GW (G0W0@PBE) predicts that vacancy-ordered double perovskite cesium tellurium chloride (at 3 GPa) has a calculated band gap of 3.63 eV. Experiment gives Cs2TeCl6 (Fm-3m) at ambient pressure an optical gap of 3.15 eV (powder, 300 K, UV-vis absorption).
SevenNet-0 (machine-learned potential) gives HfTi3N4 (P4/mmm) (+1% biaxial strain in the (001) plane) a volume of 10.4 Å³ per atom.
GGA-PBEsol predicts that PtPdSi2 (Pmc21) (+2% biaxial strain in the (001) plane) has a density of states within about 0.2 eV of the Fermi level of 0.256 states/eV per atom, an energy relative to the unstrained cell of 10.60 meV/atom and a mean in-plane stress, positive in tension of 5.665 GPa.
MS2 predicts that Ge2ZrSnO6 (R3m) (at 3 GPa) has a calculated smallest direct gap of 3.090 eV.
MACE-MPA-0 (machine-learned potential) predicts that Ta3W2C5 (Immm) (+0.5% biaxial strain in the (001) plane) has an energy relative to the unstrained cell of 1.075 meV/atom and a mean in-plane stress, positive in tension of 3.127 GPa.
GGA-PBEsol gives CsSrBr3 (cesium strontium bromide) (Pm-3m) (on the lattice of CsCaBr3) a bulk modulus of 35 GPa.
PBE+D3(BJ) predicts that Ga4Te2SeS (P3m1) has a volume of 26.4 Å³ per atom.
r²SCAN gives RuV4TaO12 (Cmmm) (remark: doubtful: it includes the strain energy of another functional's geometry) a formation energy of -2.52 eV per atom.
GGA-PBE predicts that HfZrGe2O8 (I-4) (-0.5% uniaxial strain along [110]) has an energy relative to the unstrained cell of 0.253 meV/atom and a uniaxial stress, positive in tension of -1.318 GPa.
PET-MAD-S 1.6 (machine-learned potential) predicts that Pb3Si5 (P3m1) has a lowest optical phonon at the zone centre (negative if imaginary) of 23.70 cm⁻¹.
MS2 predicts that La2YLuO6 (Pm) (remark: doubtful: it includes the strain energy of another functional's geometry) has a formation energy of -3.62 eV per atom.
GGA-PBE gives Pb2GaVO6 (P4/mmm) (at 8 GPa) a volume of 11.5 Å³ per atom.
rev-vdW-DF2 gives alpha-lead(II) oxide (remark: doubtful) a lattice constant c of 5.039 Å. When PbO (P4/nmm) is measured, a = 3.974, c = 5.022 Å (litharge).
r²SCAN gives Ge4N4OS (Cm) (+2% uniaxial strain along [010]) (remark: doubtful) a hole mass (harmonic mean over directions) of 2.078 m_e.
rev-vdW-DF2 gives BaZnF4 (barium zinc fluoride) (R-3m) (remark: doubtful: it includes the strain energy of another functional's geometry) a formation energy of -3.00 eV per atom.
GGA-PBEsol predicts that a sheet of AlBCO has a lattice constant a of 2.823 Å, a mean distance to the nearest neighbour of 1.707 Å and a height between the outermost atoms of 2.794 Å.
PET-OMat-S (machine-learned potential) predicts that LiMnS2 (R-3m) (-1.5% biaxial strain in the (10-10) plane) (remark: not the ground state) has an energy relative to the unstrained cell of -0.071 meV/atom and a mean in-plane stress, positive in tension of 0.226 GPa.
WC gives Ge3NbO8 (P-4m2) (on the lattice of Hf3NbO8) a density of states within about 0.4 eV of the Fermi level of 0.147 states/eV per atom.
BKS (force field) predicts that high quartz (silica) (-1% biaxial strain in the (10-10) plane) has an energy relative to the unstrained cell of 2.001 meV/atom and a mean in-plane stress, positive in tension of -2.321 GPa.
r²SCAN predicts that MnFePtNi (Pmm2) (-1.5% biaxial strain in the (001) plane) has a density of states within about 0.4 eV of the Fermi level of 0.594 states/eV per atom, a largest spin moment on one atom of 3.840 μB, an energy relative to the unstrained cell of 5.825 meV/atom and a mean in-plane stress, positive in tension of -4.724 GPa.
GGA-PBEsol gives HfZr3S8 (Amm2) an electron effective mass of 0.16 electron masses.
GGA-PBEsol gives MgNb2O6 (magnesium niobate) (P-421m) a density of 4.922 g/cm³, a mean distance to the nearest neighbour of 1.920 Å, a lattice constant a of 4.714 Å and a lattice constant c of 9.294 Å. When MgNb2O6 (magnocolumbite, Pbcn) is measured, the density is 4.99 g/cm³.
MS2 gives SnCdS2 (P4mm) (on the lattice of SnMgS2) a calculated band gap of 0.00 eV.
rev-vdW-DF2 predicts that a 2D sheet of Sn2SeS has an electron affinity of 3.37 eV.